DFT results

- C8H7BrO2Ru (P-1, no. 2), at 2 GPa: vdW-DF2 volume 11 Å³ per atom; vs experiment: C8H7BrO2Ru (P-1) at ambient pressure: volume 12.71 Å³/atom (298 K, diffraction)
- Mg3CdHf4Au6 (Pm, no. 6): GGA-PBEsol volume 20 Å³ per atom
- Hf2CoPd3Ge3 (Amm2): GGA-PBEsol volume 16 Å³ per atom
- InGaWO6 (P-31c, no. 163), -1.5% uniaxial strain along [0001]: HSE volume 11 Å³ per atom
- γ-TeO2, +1% uniaxial strain along [001]: SG4 volume 15 Å³ per atom; vs experiment: unstrained TeO2 (P212121): volume 15.23 Å³/atom (diffraction)
- Hf2Si3Ge (Amm2): PET-OMAD-S (machine-learned potential) volume 16 Å³ per atom
- Mn2Pd4InBi (R-3m, no. 166): r²SCAN volume 17 Å³ per atom
- C4H5BrN2O (P-1), at 4 GPa: PET-MAD-S 1.6+D3(BJ) (machine-learned potential) volume 9 Å³ per atom; vs experiment: C4H5BrN2O (P-1) at ambient pressure: volume 11.53 Å³/atom (293 K, diffraction)